Simulation summary

Task: estimate the HSE03 result for the neutral Vac_O defect (site 4 of 8) in Ti3GeO8 (space group Pm) (24 atoms per supercell).
Answer: computed largest gap near EF 2.990 eV and computed E_gap (HOMO-LUMO) 2.990 eV

Q: What does DFT (PBEsol) give for the neutral Cu_i defect in In3Al2P5 (space group Imm2) (30 atoms per supercell)?
A: The computed largest gap near EF is 1.234 eV and the computed E_gap (HOMO-LUMO) is 0.000 eV.
Measurements on In3Al2P5 (alloy, P63mc) find a band gap of 2.23 eV (nanostructure, 300 K, photoluminescence).

Task: estimate the DFT-LDA result for P substituting for O (2-fold site) in ZnWO4 (space group P2/c) (1 in 16) (remark: doubtful).
Answer: computed largest gap near EF 1.121 eV

Q: What does HSE06@PBE give for the C_N defect in alpha-LiH2N (space group I-4) (dopant: C, 25%)?
A: The computed largest gap near EF is 2.864 eV, the computed E_gap (HOMO-LUMO) is 2.864 eV, the M_tot per cell is 1 Bohr magnetons and the maximum spin magnetic moment on a single atom is 0.255 Bohr magnetons.

Q: What does HSE06@PBE give for the neutral C_i defect in C (space group Fd-3m) (32 atoms per supercell)?
A: The computed largest gap near EF is 2.259 eV, the computed E_gap (HOMO-LUMO) is 2.259 eV, the M_tot per cell is 2 Bohr magnetons and the maximum spin magnetic moment on a single atom is 0.284 Bohr magnetons.
In experiments on undoped C (diamond, Fd-3m), the band gap is 5.47 eV.

Task: estimate the DFT (PBEsol) result for LiGaSe2 (space group I-42d).
Answer: computed largest gap near EF 2.085 eV and computed E_gap (HOMO-LUMO) 2.085 eV
Experimentally, it has a band gap of 3.3 eV (powder, diffuse reflectance).

Task: estimate the PBE0 result for hexagonal-diamond Ge ((0001) biaxial strain, ε∥ = -2%).
Answer: computed largest gap near EF 1.035 eV and computed E_gap (HOMO-LUMO) 1.035 eV

Task: estimate the B3LYP result for Ag2AlGaS4 (space group I-4).
Answer: computed largest gap near EF 3.057 eV and computed E_gap (HOMO-LUMO) 3.057 eV

Q: What does hybrid DFT (HSE06) give for the neutral S_Te defect in WMoS3Te (space group Imm2) (24 atoms per supercell)?
A: The computed largest gap near EF is 0.989 eV and the computed E_gap (HOMO-LUMO) is 0.989 eV.

Q: What does PBE+D3(BJ) give for the Ga_Al defect in AlBNP (space group P3m1) (1 of 9 replaced)?
A: The computed largest gap near EF is 0.576 eV and the computed E_gap (HOMO-LUMO) is 0.576 eV.

Q: What does DFT (r2SCAN) give for the Ga_Cd defect in spinel CdCr2O4 (1 of 4 replaced)?
A: The computed largest gap near EF is 1.669 eV and the computed E_gap (HOMO-LUMO) is 0.000 eV.

Q: What does r²SCAN+rVV10 give for WMoS3Se (space group P3m1)?
A: The computed largest gap near EF is 0.724 eV and the computed E_gap (HOMO-LUMO) is 0.724 eV.

Q: What does r²SCAN0 give for stannite Cu2HgGeS4 (space group I-42m)?
A: The computed largest gap near EF is 1.950 eV and the computed E_gap (HOMO-LUMO) is 1.950 eV.
In the lab, Cu2HgGeS4 (high-temperature orthorhombic, Pmn21) shows a band gap of 1.6 eV.

Task: estimate the DFT (PBE) result for BaSrTiSnO6 (space group Pmm2).
Answer: computed largest gap near EF 2.953 eV and computed E_gap (HOMO-LUMO) 2.953 eV

Q: What does PBEsol0 give for the neutral Sb_P defect in In4PAs2Sb (space group Pmm2) (32 atoms per supercell) (remark: doubtful: the step to a band edge, which was taken from another method's bands, may not hold here)?
A: The computed largest gap near EF is 0.650 eV and the computed E_gap (HOMO-LUMO) is 0.650 eV.

Q: What does DFT-LDA give for a neutral In-on-Al antisite in InGaAl2Sb4 (space group I-42m) (32-atom cell)?
A: The computed largest gap near EF is 0.581 eV and the computed E_gap (HOMO-LUMO) is 0.581 eV.

Task: estimate the DFT (PBE) result for a neutral O vacancy (site 3 of 6) in HfZr3O8 (space group Pmm2) (24-atom cell).
Answer: computed largest gap near EF 2.492 eV and computed E_gap (HOMO-LUMO) 0.983 eV

Task: estimate the PBE+D3(BJ) result for the As_Te defect (site 2 of 4) in a sheet of BiSbSeTe2 (1 of 8 replaced).
Answer: computed largest gap near EF 0.546 eV and computed E_gap (HOMO-LUMO) 0.000 eV

Task: estimate the HSE06@PBE result for Cd substituting for Al (next to 1 Al and 3 S) in a sheet of Al2SeS (7.14% Cd).
Answer: computed largest gap near EF 1.653 eV, computed E_gap (HOMO-LUMO) 0.981 eV, M_tot per cell 1 Bohr magnetons and maximum spin magnetic moment on a single atom 0.103 Bohr magnetons

Q: What does DFT (PBE) give for the neutral Vac_Ga defect in a sheet of GaS (36 atoms per supercell)?
A: The computed largest gap near EF is 1.660 eV and the computed E_gap (HOMO-LUMO) is 0.000 eV.

Task: estimate the DFT (PBEsol) result for the neutral Vac_Zn defect (site 2 of 2) in MgZnO2 (space group P3m1) (32 atoms per supercell) (remark: doubtful: the moment doesn't fit the electron count, so bands are partly filled on this k-mesh).
Answer: computed largest gap near EF 1.732 eV and computed E_gap (HOMO-LUMO) 0.000 eV
When Mg0.5Zn0.5O (alloy) is measured, the band gap is 4.5 eV (film).

Task: estimate the DFT (r2SCAN) result for Te substituting for Cl (next to 2 K and 4 Na) in NaKCl2 (space group P4/mmm) (1 in 16).
Answer: computed largest gap near EF 3.138 eV and computed E_gap (HOMO-LUMO) 0.852 eV

Q: What does HSE06@PBE give for the neutral Vac_Se defect (5-fold site) in La4Se3O4 (space group Amm2) (33 atoms per supercell)?
A: The computed largest gap near EF is 1.635 eV and the computed E_gap (HOMO-LUMO) is 1.635 eV.
Experiment gives undoped La4Se3O4 (Amm2) an optical gap of 1.9 eV (roughly, at an unstated temperature, by diffuse reflectance).

Q: What does DFT (r2SCAN) give for the Na_Mg defect (site 1 of 2) in Mg2SiO4 (space group P-3m1) (dopant: Na, 25%)?
A: The computed largest gap near EF is 5.574 eV and the computed E_gap (HOMO-LUMO) is 0.000 eV.
Experimentally, undoped Mg2SiO4 (forsterite, Pnma) has a band gap of 8.7 eV (300 K, normal-incidence specular reflectance).